Computed values

1. Mn-Fe compound Mn<sub>5</sub>Fe (P-62m, hexagonal): GGA-PBEsol bulk modulus 314 GPa
2. Zr-Zn-In compound Zr<sub>2</sub>Zn<sub>3</sub>In (Pmm2, orthorhombic): SevenNet-0 (machine-learned potential) bulk modulus 95 GPa
3. AuGeAs (R3m, rhombohedral): PET-MAD-S 1.6+D3(BJ) (machine-learned potential) bulk modulus 63 GPa
4. cadmium antimonide CdSb<sub>2</sub> (P4<sub>3</sub>2<sub>1</sub>2, tetragonal): PET-OMAD-S+D3(BJ) (machine-learned potential) bulk modulus 41 GPa
5. lithium gallium iodide Li<sub>3</sub>GaI<sub>4</sub> (I4/mmm, tetragonal): GGA-PBEsol bulk modulus 21 GPa
6. Au<sub>2</sub>Al<sub>2</sub>SeS<sub>3</sub> (P1, triclinic): SevenNet-0 (machine-learned potential) bulk modulus 65 GPa
7. manganese beryllium zinc oxide MnBeZn<sub>2</sub>O<sub>4</sub> (I-42m, tetragonal): GGA-PBEsol bulk modulus 155 GPa
8. zinc gallium tin nitride ZnGa<sub>2</sub>SnN<sub>4</sub> (I-42m, tetragonal): GGA-PBEsol bulk modulus 168 GPa
9. Cd<sub>3</sub>HgS<sub>3</sub>Se (Pm, monoclinic): Stillinger-Weber (force field) bulk modulus 60 GPa
10. barium ruthenium tantalum oxide Ba<sub>2</sub>RuTaO<sub>6</sub> (Fm-3m, cubic): PET-OMat-S (machine-learned potential) bulk modulus 162 GPa
11. rock-salt barium telluride (Fm-3m, cubic): r²SCAN bulk modulus 31 GPa; vs measured: bulk modulus = 29.4 GPa
12. Al<sub>3</sub>As<sub>3</sub>Si<sub>3</sub>SeS<sub>2</sub> (P31m, trigonal): rVV10 bulk modulus 35 GPa
13. CaSr2Sb2 (P-3m1): GGA-PBEsol bulk modulus 34 GPa
14. barium tin telluride BaSn<sub>2</sub>Te<sub>3</sub> (P-3m1, trigonal): PET-OMat-S (machine-learned potential) bulk modulus 35 GPa
15. Cs<sub>3</sub>SbTe<sub>3</sub> (R3m, rhombohedral): MACE-MPA-0 (machine-learned potential) bulk modulus 5 GPa
16. nickel monoaluminide (Pmmn, orthorhombic): GGA-PBEsol bulk modulus 154 GPa; vs measured: NiAl (Pm-3m): bulk modulus = 158 GPa
17. Nb-Ti-Mo compound Nb<sub>2</sub>TiMo (Cmm2, orthorhombic): GGA-PBEsol bulk modulus 178 GPa
18. iridium germanide IrGe (P2<sub>1</sub>3, cubic): PET-MAD-S 1.6 (machine-learned potential) bulk modulus 188 GPa
19. full-Heusler VFe<sub>2</sub>Al: GGA-PBEsol bulk modulus 240 GPa
20. Ag<sub>2</sub>CdSnSe<sub>2</sub>S<sub>2</sub> (Pm, monoclinic): PET-OMAD-S (machine-learned potential) bulk modulus 52 GPa
21. MgSnSbBi (R3m, rhombohedral): GGA-PBEsol bulk modulus 33 GPa
22. Ba<sub>2</sub>N<sub>2</sub>Te (C2/m, monoclinic): MACE-MPA-0 (machine-learned potential) bulk modulus 30 GPa
23. Zr-Ag-Ga compound ZrAgGa (F-43m, cubic): PET-OMat-S (machine-learned potential) bulk modulus 99 GPa
24. indium gallium aluminum antimonide In<sub>3</sub>Ga<sub>2</sub>Al<sub>2</sub>Sb<sub>7</sub> (I-4m2, tetragonal): GGA-PBEsol bulk modulus 48 GPa